r2SCAN gives a neutral Ga-on-As antisite defect (GaAs) (site 3 of 5) in monoclinic Ga<sub>7</sub>PAs<sub>5</sub>Sb (space group Cm) (supercell size: 42 atoms) a calculated maximum bandgap in the neighbourhood of the Fermi energy of 0.655 eV and a calculated HOMO-LUMO gap of 0.000 eV.
HSE06+D3 predicts that Sb on the S site (SbS) in orthorhombic GaSF (space group Pnnm) (1 of 8 replaced) has a calculated maximum bandgap in the neighbourhood of the Fermi energy of 1.398 eV, a calculated HOMO-LUMO gap of 1.398 eV, a total magnetization of the cell of 1 Bohr magnetons and a largest local magnetic moment (spin contribution) of 0.530 Bohr magnetons.
GW (G0W0@r2SCAN) gives tetragonal HfZrSn<sub>2</sub>S<sub>8</sub> (space group I-4m2) a calculated maximum bandgap in the neighbourhood of the Fermi energy of 2.160 eV and a calculated HOMO-LUMO gap of 2.160 eV.
HSE06 predicts that B on the Al site (BAl) (site 3 of 3) in monoclinic In<sub>2</sub>Ga<sub>2</sub>Al<sub>3</sub>N<sub>7</sub> (space group Cm) (1 of 6 replaced) has a calculated maximum bandgap in the neighbourhood of the Fermi energy of 2.652 eV and a calculated HOMO-LUMO gap of 2.652 eV.
LC-ωPBE gives N on the O site (NO) (next to 2 Sb and 1 Sc) in monoclinic ScSbO<sub>4</sub> (space group C2/c) (1 of 16 replaced) a calculated maximum bandgap in the neighbourhood of the Fermi energy of 8.766 eV, a calculated HOMO-LUMO gap of 8.766 eV, a total magnetization of the cell of 1 Bohr magnetons and a largest local magnetic moment (spin contribution) of 0.744 Bohr magnetons.
GW (G0W0@PBE) predicts that cubic Li<sub>3</sub>TaO<sub>4</sub> (space group I-43m) has a calculated maximum bandgap in the neighbourhood of the Fermi energy of 6.570 eV and a calculated HOMO-LUMO gap of 6.570 eV. In the lab, Li3TaO4 (alloy, Fm-3m) shows a band gap of 4.65 eV.
HSE06 gives Ca on the Cd site (CaCd) in zinc blende CdS (space group F-43m) (1 of 16 replaced) a calculated maximum bandgap in the neighbourhood of the Fermi energy of 2.237 eV and a calculated HOMO-LUMO gap of 2.237 eV. Experimentally, undoped CdS (cubic, F-43m) has a band gap of 2.5 eV (direct).
r2SCAN+rVV10 predicts that P on the Te site (PTe) (site 2 of 2) in tetragonal LaYCu<sub>2</sub>O<sub>2</sub>Te<sub>2</sub> (space group P4mm) (1 of 8 replaced) has a calculated maximum bandgap in the neighbourhood of the Fermi energy of 1.454 eV and a calculated HOMO-LUMO gap of 0.000 eV.
PBEsol predicts that ZnIn6P5As2 (space group C2) (far pair) has a calculated maximum bandgap in the neighbourhood of the Fermi energy of 0.393 eV and a calculated HOMO-LUMO gap of 0.000 eV.
r2SCAN predicts that V substituting for Ti in LiNbO3-type MgTiO3 (space group R3c) (1 in 8) has a calculated maximum bandgap in the neighbourhood of the Fermi energy of 2.544 eV and a calculated HOMO-LUMO gap of 0.000 eV. As measured, undoped MgTiO3 (geikielite, R-3) has a band gap of 3.7 eV.
r2SCAN+SOC gives a neutral S monovacancy (VS) (site 3 of 3) in a sheet of WMoS<sub>3</sub>Se (supercell size: 36 atoms) a calculated maximum bandgap in the neighbourhood of the Fermi energy of 1.188 eV and a calculated HOMO-LUMO gap of 1.188 eV.
LDA predicts that trigonal Li<sub>2</sub>PdBr<sub>6</sub> (space group P-31m) has a calculated maximum bandgap in the neighbourhood of the Fermi energy of 1.039 eV and a calculated HOMO-LUMO gap of 1.039 eV.
r2SCAN+D4 gives a neutral Mg self-interstitial (Mg<sub>i</sub>) in orthorhombic Mg<sub>2</sub>ZnO<sub>3</sub> (space group Ama2) (supercell size: 24 atoms) a calculated maximum bandgap in the neighbourhood of the Fermi energy of 2.879 eV and a calculated HOMO-LUMO gap of 2.879 eV.
r2SCAN gives Zr on the vanadium site (Zr<sub>V</sub>) (site 1 of 2) in monoclinic InVO<sub>4</sub> (space group C2/m) (1 of 4 replaced) (remark: doubtful: it relaxed to a cell whose proportions differ from the given one's by over 8%) a calculated maximum bandgap in the neighbourhood of the Fermi energy of 2.733 eV and a calculated HOMO-LUMO gap of 0.744 eV.
HSE06 gives monoclinic WMo<sub>4</sub>S<sub>8</sub>Se<sub>2</sub> (space group Cm) a calculated maximum bandgap in the neighbourhood of the Fermi energy of 0.919 eV and a calculated HOMO-LUMO gap of 0.919 eV.
optB88-vdW predicts that a neutral P monovacancy (VP) in orthorhombic Al<sub>7</sub>P<sub>2</sub>As<sub>5</sub> (space group Imm2) (supercell size: 28 atoms) has a calculated maximum bandgap in the neighbourhood of the Fermi energy of 0.517 eV and a calculated HOMO-LUMO gap of 0.000 eV.
HSE06+D3(BJ) predicts that BiSAt (space group P21/m) has a calculated maximum bandgap in the neighbourhood of the Fermi energy of 1.919 eV and a calculated HOMO-LUMO gap of 1.919 eV.
r2SCAN predicts that Au on the Cd site (AuCd) in orthorhombic Ag<sub>2</sub>CdGeS<sub>4</sub> (space group Pna2<sub>1</sub>) (1 of 4 replaced) has a calculated maximum bandgap in the neighbourhood of the Fermi energy of 1.187 eV and a calculated HOMO-LUMO gap of 0.000 eV. Experiment gives undoped Ag2CdGeS4 (Pna21) a band gap of 2.32 eV (UV/vis/NIR diffuse reflectance).
RS-DDH predicts that 1T-PtS<sub>2</sub> has a calculated maximum bandgap in the neighbourhood of the Fermi energy of 1.112 eV and a calculated HOMO-LUMO gap of 1.112 eV. As measured, it has a band gap of 0.95 eV (layer-type structure).
HSE06 predicts that Ta on the Mo site (TaMo) (site 3 of 3) in a sheet of W<sub>2</sub>Mo<sub>3</sub>Se<sub>10</sub> (11.1% Ta doping) has a calculated maximum bandgap in the neighbourhood of the Fermi energy of 1.795 eV and a calculated HOMO-LUMO gap of 0.000 eV.
HSE06 predicts that tetragonal Ba<sub>3</sub>In<sub>2</sub>O<sub>5</sub>Se (space group P4/mmm) has a calculated maximum bandgap in the neighbourhood of the Fermi energy of 1.467 eV and a calculated HOMO-LUMO gap of 1.467 eV.
HISS gives a neutral In_Al center in InGaAl2N4 (space group I-42m, no. 121) (40-atom cell) a calculated maximum bandgap in the neighbourhood of the Fermi energy of 3.876 eV and a calculated HOMO-LUMO gap of 3.876 eV.
HISS predicts that Se substituting for Zn in Zn2SiO4 (space group I-42d) (1 in 12) has a calculated maximum bandgap in the neighbourhood of the Fermi energy of 3.803 eV and a calculated HOMO-LUMO gap of 3.803 eV. In experiments on undoped Zn2SiO4 (willemite, R-3), the band gap is 5.4 eV.
optB88-vdW gives HgZn2S3 (space group R3m) a calculated maximum bandgap in the neighbourhood of the Fermi energy of 0.737 eV and a calculated HOMO-LUMO gap of 0.737 eV.